First-principles data

r²SCAN+U predicts that Cr₃BO₆ (Pnma) has a mean atomic volume of 9.2 Å³/atom. Experiment gives it a volume of 9.14 Å³/atom (diffraction).
r²SCANh gives CuFeSc₂O₅ (P-6m2) a mean atomic volume of 11.9 Å³/atom.
r²SCAN+rVV10 gives Cu₄AlP₂ (R-3m) a mean atomic volume of 14.0 Å³/atom.
r²SCAN+rVV10 gives BiMg₂Se₃F (R-3) a mean atomic volume of 21.7 Å³/atom.